At the PET-OMat-S (machine-learned potential) level, TaNbP2 in Imm2 shows a bulk modulus B0 of 197 GPa.

According to GFN1-xTB (tight binding), Ge4Si in C2/m has an atomic volume of 23.9 Å³/atom.

According to PET-MAD-S 1.6 (machine-learned potential), P1 Se3 Y4 in Pm-3m, cubic has an atomic volume of 23.6 Å³/atom.

At the MACE-MPA-0 (machine-learned potential) level, Co3 Ni1 in P2/m, monoclinic shows an isotropic shear modulus μ (Hill approximation) of 98.27 GPa, a Young's modulus (Voigt–Reuss–Hill average) of 255.0 GPa, a Poisson's ratio (Voigt–Reuss–Hill average) of 0.297, a polycrystalline longitudinal sound velocity of 6.159 km s⁻¹, a polycrystalline transverse sound velocity of 3.308 km s⁻¹ and a θD from elastic constants of 496.2 K.

According to HSE06@PBE, thortveitite-type In₂Ge₂O₇ (pressure: 1.5 GPa) has a computed minimum vertical band gap of 3.865 eV. In experiments on In2Ge2O7 (C2/m) at ambient pressure, the band gap is 4.43 eV.

At the PBE+D3(BJ) level, Mo1 S3 Te1 V1 in P3m1, trigonal (+2.4% (0001) biaxial strain) shows an a of 3.318 Å, a lattice parameter c of 11.94 Å, a calculated density of 5.406 g/cm3, a ⟨dNN⟩ of 2.450 Å, a shortest Te–neighbor distance in the first coordination shell of 2.716 Å and a longest Te–neighbour distance in the first coordination sphere of 2.716 Å.

At the r2SCAN meta-GGA level, fluorite-type LaH₂ (uniaxially strained by +1.5% along [001]) shows a min. optical phonon freq. at Γ (imag. as negative) of 799.3 cm-1.

According to r²SCAN+rVV10, Ni3 Pt1 in Pm-3m, cubic (at the lattice parameters of MnNi₃) has a computed energy band gap of 0.00 eV.

According to GLLB-SC, Al2 Ga1 N3 in P3m1, trigonal (-1% (0001) biaxial strain) has a hole eff. mass (directional harmonic avg.) of 0.787 m_0.

According to RPBE, Mg in Fm-3m has an atomic volume of 23.9 Å³/atom. When Mg (P63/mmc) is measured, the volume is 23.24 Å³/atom (diffraction).

At the GFN1-xTB (tight binding) level, ordered Ga₀.₂Al₀.₈P in Imm2, orthorhombic shows a min. optical phonon freq. at Γ (imag. as negative) of 82.04 cm-1.

At the DFT-LDA level, In2PAs in P-4m2 (+1% biaxial strain in the (001) plane) shows a strain perpendicular to the (001) plane of -1.115 %.

According to DFT (PBEsol), N5 Nb2 Ta2 Ti1 in C2/m, monoclinic (+2% (010) biaxial strain) has a longest Ti–neighbour distance in the first coordination sphere of 2.277 Å and a strain perpendicular to the (010) plane of -0.829 %.

At the PBE+D3(BJ) level, BaCl2 in P-62m shows a calculated density of 3.980 g/cm3, a ⟨dNN⟩ of 3.142 Å, an a of 8.066 Å, a lattice parameter c of 4.626 Å and a minimum distance from Ba to any other atom of 3.046 Å. Experiment gives it a = 8.113, c = 4.675 Å (hexagonal). Experiment gives BaCl2 (Pnma) a density of 3.9 g/cm³ (given as relative density).

At the DFT (PBEsol) level, YNbO4 in P21 (-2% biaxial strain in the (001) plane) shows an atomic volume of 11.5 Å³/atom. Experiment gives unstrained YNbO4 (C2/c) a volume of 12.36 Å³/atom (diffraction).

At the DFT-LDA level, B1 In3 N4 in P3m1, trigonal (remark: doubtful: the gap is so narrow that the bands may be crossed or inverted) shows a computed minimum vertical band gap of 0.139 eV.